Calculated properties

mTASK run on TaIrSi in F-43m, As_Si, 1 in every 16 substituted (remark: doubtful: the moment doesn't fit the electron count, so bands are partly filled on this k-mesh) finished: computed largest spacing between adjacent energy levels near the Fermi level = 1.157 eV, computed highest occupied to lowest unoccupied eigenvalue gap = 0.000 eV
TASK run on CsCuS4 in P212121 finished: computed largest spacing between adjacent energy levels near the Fermi level = 2.329 eV, computed highest occupied to lowest unoccupied eigenvalue gap = 2.329 eV
PBEsol run on RbGeF2Cl in P21/m, Br substituting for Cl, 1 in 6 finished: computed largest spacing between adjacent energy levels near the Fermi level = 3.322 eV, computed highest occupied to lowest unoccupied eigenvalue gap = 3.322 eV
HISS run on Ga2Ge2O7 in C2/m finished: computed largest spacing between adjacent energy levels near the Fermi level = 5.896 eV, computed highest occupied to lowest unoccupied eigenvalue gap = 5.896 eV
r2SCAN50 run on ordered PbS0.375Se0.125Te0.5 in R-3m, neutral Se_S, supercell of 32 atoms finished: computed largest spacing between adjacent energy levels near the Fermi level = 2.710 eV, computed highest occupied to lowest unoccupied eigenvalue gap = 2.710 eV
HSE06 run on ScGaAlN3 in Cmc21 finished: computed largest spacing between adjacent energy levels near the Fermi level = 4.222 eV, computed highest occupied to lowest unoccupied eigenvalue gap = 4.222 eV
evGW0@PBEsol run on AgAlO2 in P63/mmc finished: computed largest spacing between adjacent energy levels near the Fermi level = 2.761 eV, computed highest occupied to lowest unoccupied eigenvalue gap = 2.761 eV [experiment: AgAlO2 (Pna21): band gap = 2.95 eV (powder)]
PBE0 run on BaSe3 in Pc, neutral Se vacancy (site 2 of 3), 32-atom cell finished: computed largest spacing between adjacent energy levels near the Fermi level = 2.216 eV, computed highest occupied to lowest unoccupied eigenvalue gap = 2.216 eV [experiment: undoped BaSe3 (P-421m): band gap = 1.6 eV (powder, optical absorption edge)]
r2SCAN50 run on CaV2O5 in Pmmn, Sb_Ca, 1 in every 4 substituted finished: computed largest spacing between adjacent energy levels near the Fermi level = 3.188 eV, computed highest occupied to lowest unoccupied eigenvalue gap = 2.603 eV, total magnetization of the cell = 1 Bohr magnetons, largest atomic spin magnetic moment = 1.192 Bohr magnetons
DD-RSH-CAM run on perovskite YGaO3 in Pnma finished: computed largest spacing between adjacent energy levels near the Fermi level = 6.936 eV, computed highest occupied to lowest unoccupied eigenvalue gap = 6.936 eV
DD-PBE0 run on antiferrodistortive SrTiO3, Pt_Ti, 1 in every 8 substituted finished: computed largest spacing between adjacent energy levels near the Fermi level = 3.357 eV, computed highest occupied to lowest unoccupied eigenvalue gap = 3.357 eV [experiment: undoped SrTiO3 (perovskite, I4/mcm): band gap = 3.26 eV (single crystal, 3 K, optical absorption)]
HISS run on CaPdF5 in C2/c, O substituting for F (site 1 of 3), 3.33% O (remark: doubtful: a hybrid seldom loses a moment, so this one has probably kept a false state from its start) finished: computed largest spacing between adjacent energy levels near the Fermi level = 1.131 eV, computed highest occupied to lowest unoccupied eigenvalue gap = 0.000 eV, total magnetization of the cell = 0.000 Bohr magnetons, largest atomic spin magnetic moment = 0.725 Bohr magnetons
PBEsol run on Cs3PdH5 in P4/mbm, neutral Cu_i, supercell of 36 atoms (remark: doubtful: the moment doesn't fit the electron count, so bands are partly filled on this k-mesh) finished: computed largest spacing between adjacent energy levels near the Fermi level = 1.503 eV, computed highest occupied to lowest unoccupied eigenvalue gap = 0.000 eV
RS-DDH run on Lu2AlNbO7 in Cm, neutral V_O (site 2 of 5), supercell of 33 atoms (remark: doubtful) finished: computed largest spacing between adjacent energy levels near the Fermi level = 3.461 eV
HSE03 run on anatase (TiO2), Mg_Ti, 1 in every 10 substituted finished: computed largest spacing between adjacent energy levels near the Fermi level = 2.712 eV, computed highest occupied to lowest unoccupied eigenvalue gap = 0.031 eV, total magnetization of the cell = 1.999 Bohr magnetons, largest atomic spin magnetic moment = 0.340 Bohr magnetons [experiment: undoped TiO2 (anatase, I41/amd): band gap = 3.2 eV]
HSE06 run on Ge23Se in P1, closely spaced dopants finished: computed largest spacing between adjacent energy levels near the Fermi level = 0.367 eV, computed highest occupied to lowest unoccupied eigenvalue gap = 0.041 eV
GW (G0W0@r2SCAN) run on Li2HfTeO6 in R3, S_O (4-fold site), 1 in every 24 substituted finished: computed largest spacing between adjacent energy levels near the Fermi level = 4.580 eV, computed highest occupied to lowest unoccupied eigenvalue gap = 4.580 eV [experiment: undoped Li2HfTeO6 (R3): band gap = 3.98 eV (powder)]
HSE12s run on Sr2FeTaO6 in Fm-3m, neutral H interstitial, 30-atom cell (remark: not the ground state) finished: computed largest spacing between adjacent energy levels near the Fermi level = 1.177 eV, computed highest occupied to lowest unoccupied eigenvalue gap = 1.177 eV, total magnetization of the cell = 14 Bohr magnetons, largest atomic spin magnetic moment = 4.340 Bohr magnetons [experiment: Sr2FeTaO6 (alloy, Pnma): band gap = 2.08 eV (nanostructure, diffuse reflectance)]
HSE06 run on pyrite-type GeN2, Se_N, 1 in every 16 substituted finished: computed largest spacing between adjacent energy levels near the Fermi level = 2.172 eV, computed highest occupied to lowest unoccupied eigenvalue gap = 0.000 eV
DD-RSH-CAM run on Ba2SrTi3O9 in Cmm2, neutral V_O (site 4 of 4), supercell of 30 atoms (remark: doubtful: the moment doesn't fit the electron count, so bands are partly filled on this k-mesh) finished: computed largest spacing between adjacent energy levels near the Fermi level = 2.807 eV, computed highest occupied to lowest unoccupied eigenvalue gap = 0.000 eV, total magnetization of the cell = 1.5 Bohr magnetons, largest atomic spin magnetic moment = 0.203 Bohr magnetons
HSE06 run on Ag2MnSnS4 in I-42m, Co_Ag, 1 in every 8 substituted finished: computed largest spacing between adjacent energy levels near the Fermi level = 0.423 eV, computed highest occupied to lowest unoccupied eigenvalue gap = 0.306 eV, total magnetization of the cell = 22 Bohr magnetons, largest atomic spin magnetic moment = 4.453 Bohr magnetons [experiment: undoped Ag2MnSnS4 (monoclinic): band gap = 2.0 eV]
LDA run on Ac2NOCl in P3m1, I substituting for Cl, 1 in 9 finished: computed largest spacing between adjacent energy levels near the Fermi level = 1.539 eV, computed highest occupied to lowest unoccupied eigenvalue gap = 1.539 eV
r2SCAN run on TlIn4I5 in Immm, neutral I vacancy (site 1 of 3), 30-atom cell finished: computed largest spacing between adjacent energy levels near the Fermi level = 1.208 eV, computed highest occupied to lowest unoccupied eigenvalue gap = 0.175 eV
HSE06 run on SrCaGe in F-43m, Na_Ca, 1 in every 8 substituted (remark: doubtful) finished: computed largest spacing between adjacent energy levels near the Fermi level = 0.627 eV, total magnetization of the cell = 1 Bohr magnetons
mBEEF run on Rb2Si2Se5 in C2/c, Te_Se (site 2 of 6), 1 in every 20 substituted finished: computed largest spacing between adjacent energy levels near the Fermi level = 3.201 eV, computed highest occupied to lowest unoccupied eigenvalue gap = 3.201 eV
r2SCAN+D3(BJ) run on Hf2SnS2Se4 in P3m1, P substituting for Se (site 2 of 4), 1 in 16 (remark: doubtful: the moment doesn't fit the electron count, so bands are partly filled on this k-mesh) finished: computed largest spacing between adjacent energy levels near the Fermi level = 0.333 eV, computed highest occupied to lowest unoccupied eigenvalue gap = 0.000 eV
HSE06 run on ordered Cd0.5Zn0.5Te in P3m1, As_Te (next to 1 Cd and 3 Zn), 1 in every 18 substituted finished: computed largest spacing between adjacent energy levels near the Fermi level = 1.610 eV, computed highest occupied to lowest unoccupied eigenvalue gap = 0.000 eV
HSE06 run on InGa2AsSb2 in Pm finished: computed largest spacing between adjacent energy levels near the Fermi level = 0.224 eV, computed highest occupied to lowest unoccupied eigenvalue gap = 0.224 eV
HSEsol run on BiSb2GaSe6, isolated sheet finished: computed largest spacing between adjacent energy levels near the Fermi level = 0.994 eV, computed highest occupied to lowest unoccupied eigenvalue gap = 0.994 eV
HSE06 run on pyrite-type PtN2, Au_Pt, 1 in every 8 substituted finished: computed largest spacing between adjacent energy levels near the Fermi level = 1.191 eV, computed highest occupied to lowest unoccupied eigenvalue gap = 0.000 eV
PBEsol run on BeAg2SiS4 in I-4, Sb_Si, 1 in every 5 substituted finished: computed largest spacing between adjacent energy levels near the Fermi level = 1.137 eV, computed highest occupied to lowest unoccupied eigenvalue gap = 0.000 eV
r2SCAN run on CsKNa2Te2 in P4mm finished: computed largest spacing between adjacent energy levels near the Fermi level = 2.466 eV, computed highest occupied to lowest unoccupied eigenvalue gap = 2.466 eV